With HSE, we obtain for a Ga substitutional on Cu in tetragonal copper indium ditelluride in I-42d, tetragonal (site fraction 1/8) (remark: doubtful) a cell spin magnetic moment of 0.000 Bohr magnetons. Calculations on a (110)-oriented tetragonal MnFe2CoPt2 surface in P4mm, tetragonal (7.4 Å thick) with GGA-PBEsol yield an average nearest-neighbor distance of 2.471 Å, a distance between the top and bottom atomic planes of the slab of 5.697 Å and a separation of the closest pair of atoms of 2.310 Å. With HSE, we obtain for tetragonal Ca2AgInSe4 in I-42m, tetragonal a calculated E_g of 2.32 eV. Measurements on undoped GaAs (zincblende, F-43m) find a band gap of 1.43 eV. With HSE, we obtain for Re substituting for Ga in zinc-blende GaAs in F-43m (1 in 16) a calculated largest energy gap near the Fermi level of 1.250 eV and a calculated energy gap between occupied and unoccupied states of 1.250 eV. With r²SCAN+SOC, we obtain for a Sb substitutional on Sn in A15 V3Sn in Pm-3n, cubic (site fraction 1/8) a density of states N(E) averaged over approximately E_F ± 0.4 eV of 1.208 states/eV per atom. Calculations on a (10-10)-oriented hexagonal Ca3ZnAl3Sn2 surface in P-62m, hexagonal (12.6 Å thick) with SCAN+rVV10 yield a vacuum work function of 3.14 eV. With HSE, we obtain for cubic NbCo2Ga in Fm-3m, cubic a density of states N(E) averaged over approximately E_F ± 0.2 eV of 0.234 states/eV per atom, a spin polarization near the Fermi level of 1.60 % and a largest local spin magnetic moment μ_spin of 1.398 Bohr magnetons. In the lab, UPd2Al3 (P6/mmm) shows an ordered moment of 0.85 μB (hexagonal, for U). With r²SCAN, we obtain for hexagonal UPd2Al3 in P6/mmm, hexagonal (remark: not the ground state) a density of states N(E) averaged over approximately E_F ± 0.4 eV of 0.605 states/eV per atom, a spin polarization near the Fermi level of 37.61 % and a largest local spin magnetic moment μ_spin of 2.421 Bohr magnetons. Calculations on rhombohedral Sr3In3Sn2GeH3 in R3, rhombohedral with PET-OMAD-S+D3(BJ) (machine-learned potential) yield a G_H of 26.91 GPa, a polycrystalline Young's modulus (Hill) of 67.00 GPa, a frequency of the highest optical mode at Γ in the computed cell of 1115 cm-1, a ΔE_mix vs. P3m1 SrInGeH and P3m1 SrInSnH of 1.580 meV per atom, a Poisson's ratio (Hill) of 0.245 and a longitudinal acoustic velocity (polycrystalline average) of 3.678 km s⁻¹. With HSE, we obtain for a (100)-oriented orthorhombic Ta2SnSe4 surface in Imm2, orthorhombic (8.5 Å thick) a calculated E_g of 0.00 eV. With HSE, we obtain for a Cd substitutional on Nb in trigonal niobium hemicarbide in P-3m1, trigonal (site fraction 1/18) a density of states N(E) averaged over approximately E_F ± 0.4 eV of 0.271 states/eV per atom. Calculations on a (110)-oriented cubic Ti2MnFe surface in Fm-3m, cubic (6.2 Å thick) with PET-OMat-S (machine-learned potential) yield a surface formation energy of 2.42 J m⁻². Calculations on a (110)-oriented cubic NbW3 surface in Fm-3m, cubic (9.0 Å thick) with WC yield a density of states N(E) averaged over approximately E_F ± 0.2 eV of 0.705 states/eV per atom. Calculations on a neutral Co vacancy in orthorhombic LuCoH3 in Cmcm, orthorhombic (supercell of 30 atoms) with r²SCAN yield a density of states N(E) averaged over approximately E_F ± 0.4 eV of 0.172 states/eV per atom, a spin polarization near the Fermi level of 33.58 %, a cell spin magnetic moment of 5.068 Bohr magnetons and a largest local spin magnetic moment μ_spin of 1.201 Bohr magnetons. Calculations on a S substitutional on O (4-fold site) in rhombohedral SrNi2V2O8 in R-3, rhombohedral (site fraction 1/32) with GGA-PBEsol yield a cell spin magnetic moment of 0.000 Bohr magnetons and a largest local spin magnetic moment μ_spin of 1.377 Bohr magnetons. With r²SCAN+D3(BJ), we obtain for Sb substituting for Nb in NbW2S3Se3 in P3m1 (1 in 4) a lattice parameter a of 3.305 Å, a c-axis length of 19.02 Å, an average bond length at the dopant site (6 nearest neighbors) of 2.653 Å and a relative change in volume per atom of 1.974 %. With AM05, we obtain for a P substitutional on Te in rhombohedral CaGeTe2 in R-3m, rhombohedral (site fraction 1/14) (remark: doubtful: it includes the strain energy of another functional's geometry) a substitution energy E_sub of 1.41 eV. With HSEsol, we obtain for monoclinic ordered Hf0.5Zr0.5Cl4 in P2, monoclinic a calculated E_g of 4.84 eV. With GGA-PBEsol, we obtain for a neutral Al vacancy in trigonal Zr3Co2PdAl3 in P31m, trigonal (27-atom cell, chemical potentials of the pure elements) an E_f of 2.50 eV. Calculations on an Al substitutional on Pt (site 1 of 2) in trigonal RuRh7Pt4 in P-3m1, trigonal (Al doping level: 6.25%) with r²SCAN yield a lattice parameter a of 2.715 Å, a c-axis length of 26.68 Å, an average bond length at the dopant site (12 nearest neighbors) of 2.709 Å and a relative change in volume per atom of -0.326 %. With GGA-PBEsol, we obtain for the (001) surface of ScPtIn2 in Cmcm (7.6 Å film) a surface formation energy of 1.33 J m⁻². With r²SCAN-L, we obtain for a La substitutional on Sr in trigonal Sr2Au3Al6 in P31m, trigonal (site fraction 1/6) a density of states N(E) averaged over approximately E_F ± 0.4 eV of 0.420 states/eV per atom. With r²SCAN, we obtain for a N substitutional on O (next to 1 Co, 1 Cu and 2 Ni) in orthorhombic CuCoNiO4 in Imma, orthorhombic (site fraction 1/16) (remark: doubtful: the cells may be in different spin or electronic states, so their differences needn't come from the stated change) a largest local spin magnetic moment μ_spin of 0.693 Bohr magnetons. With r²SCAN, we obtain for an As substitutional on Si in rhombohedral Ca2Pd3Si in R-3m, rhombohedral (site fraction 1/4) a substitution energy E_sub of -0.16 eV. With r²SCAN, we obtain for a thin (11-20)-oriented layer of BaMoF6 (about 11 Å thick, orientation given in the ordered crystal's axes, with hydrogen in place of the outermost fluorine) a largest local spin magnetic moment μ_spin of 1.241 Bohr magnetons. With LDA, we obtain for a neutral Bi vacancy in Y4BiAsTe2 in P2/m (32-atom cell) a density of states N(E) averaged over approximately E_F ± 0.4 eV of 0.478 states/eV per atom. Calculations on a (10-11)-oriented trigonal LaCu2P2 surface in P-3m1, trigonal (12.1 Å thick) with GGA-PBEsol yield a surface formation energy of 0.68 J m⁻². With r²SCAN, we obtain for monoclinic Ag9Cu3Sn4 in Pm, monoclinic (remark: doubtful) a density of states N(E) averaged over approximately E_F ± 0.4 eV of 0.278 states/eV per atom. With PBEsol+D3(BJ), we obtain for tetragonal Ba2LiAgCu2As4 in P-4m2, tetragonal (remark: doubtful: it includes the strain energy of another functional's geometry) a ΔE_mix vs. P4/nmm BaAgCuAs2 and P4/nmm BaLiCuAs2 of -15.44 meV per atom. With vdW-DF2, we obtain for a (010)-oriented monoclinic YO2 surface in C2/m, monoclinic (7.4 Å thick) an IP of 4.55 eV. Calculations on an Ag substitutional on Al in cubic aluminium nitride in F-43m, cubic (site fraction 1/27) with PET-OMat-S (machine-learned potential) yield a substitution energy E_sub of 7.49 eV. With r²SCAN, we obtain for a sheet of ScI3 an IP of 6.61 eV.